First-principles data

We ran SevenNet-0+D3(BJ) (machine-learned potential) on Sc6AlN7 (space group Immm) and found that its mean atomic volume is 10.8 Å³/atom. When HfVTi2O8 (space group Cmm2) is calculated with PBEsol, the mean atomic volume is 10.8 Å³/atom. When ordered In0.75Al0.25N (space group Pm) is calculated with GFN1-xTB (tight binding), the mean atomic volume is 16.0 Å³/atom. We ran PBE on Si2CGe (space group Cm) (under biaxial strain of -3.6% in the (010) plane) and found that its mean atomic volume is 14.6 Å³/atom. When MnPtCoNi5 (space group Pmmm) is calculated with PBEsol, the mean atomic volume is 11.3 Å³/atom. When Sr2MgReS6 (space group Fm-3m) (I4/mmm before relaxation) is calculated with MACE-MPA-0 (machine-learned potential), the mean atomic volume is 22.4 Å³/atom. We ran PBEsol on Zr3N2O3 (space group Cmcm) (-1% uniaxial deformation along [001]) and found that its mean atomic volume is 14.0 Å³/atom. When AgO (space group P42/mmc) is calculated with PET-OMAD-S (machine-learned potential), the mean atomic volume is 14.2 Å³/atom. In experiments on AgO (C2/c), the volume is 13.33 Å³/atom (diffraction). When CuGaTe2 (space group R3m) is calculated with PET-MAD-S 1.6 (machine-learned potential), the mean atomic volume is 27.6 Å³/atom. We ran r2SCAN on SiO2 (space group P6222) (under biaxial strain of -1% in the (10-10) plane) and found that its mean atomic volume is 13.5 Å³/atom. Experimentally, unstrained SiO2 (P6222) has a volume of 13.23 Å³/atom (diffraction). We ran r2SCAN on In4B4As3Sb5 (space group Pmm2) and found that its mean atomic volume is 23.8 Å³/atom. We ran rigid-ion Morse (force field) on BaCoO2 (space group P3121) and found that its mean atomic volume is 17.3 Å³/atom. When it is measured, the volume is 16.62 Å³/atom (diffraction). When galena (PbS) is calculated with PET-OMAD-S (machine-learned potential), the mean atomic volume is 25.7 Å³/atom. In the lab, it shows a volume of 25.91 Å³/atom (150 K, diffraction). We ran SevenNet-0 (machine-learned potential) on HfZrSnSiO8 (space group Pmmm) and found that its mean atomic volume is 11.7 Å³/atom. When Al7Ga2P3As6 (space group Cm) (-4.5% uniaxial deformation along [100]) is calculated with PBEsol, the mean atomic volume is 21.5 Å³/atom. When FeCoPdNi (space group Pmmm) is calculated with PBE, the mean atomic volume is 12.3 Å³/atom.